Computed values

HISS run on Fe3Pd4Ni (I4/mmm) finished: theoretical band gap = 0.00 eV
DFT (PBEsol) run on MgIn2CuAl3Ge2 (Amm2) finished: theoretical band gap = 0.00 eV
HISS run on Fr2PtH2 (I4/mmm), (100) surface, 8.8-Å-thick slab finished: theoretical band gap = 1.11 eV
hybrid DFT (HSE06) run on TlGeSbBr6 (P312), (11-20) surface, 3.6-Å-thick slab (remark: doubtful: the cells may differ in a second way, such as a distortion that only some of them made, so their differences needn't come from the stated change) finished: theoretical band gap = 2.99 eV
hybrid DFT (HSE06) run on Nb8Pd, (001) film, about 14 Å thick ({110} on the underlying cubic axes) finished: theoretical band gap = 0.00 eV
TPSSh run on BeCdSeTe (P3m1) finished: theoretical band gap = 2.11 eV
HSE12 run on FeCo5 (P4/mmm), (110) surface, 10.4-Å-thick slab finished: theoretical band gap = 0.00 eV
revTPSS run on Li3ClI2 (Imm2), (100) surface, 8.6-Å-thick slab finished: theoretical band gap = 4.89 eV
hybrid DFT (HSE06) run on AgInTe2 (Pna21) finished: theoretical band gap = 1.07 eV; vs measured: AgInTe2 (chalcopyrite, I-42d): band gap 0.96 eV
hybrid DFT (HSE06) run on Ba3Pd2Ga2 (Immm), (100) surface, 8.7-Å-thick slab finished: theoretical band gap = 0.00 eV
DFT (r2SCAN) run on CsAgS3 (C2/c), (100) surface, 11.2-Å-thick slab (remark: doubtful: the gap is so narrow that the bands may be crossed or inverted) finished: theoretical band gap = 0.09 eV
BLYP run on ZnCN2 (I-42d) finished: theoretical band gap = 3.78 eV; vs measured: band gap 4.32 eV (indirect gap)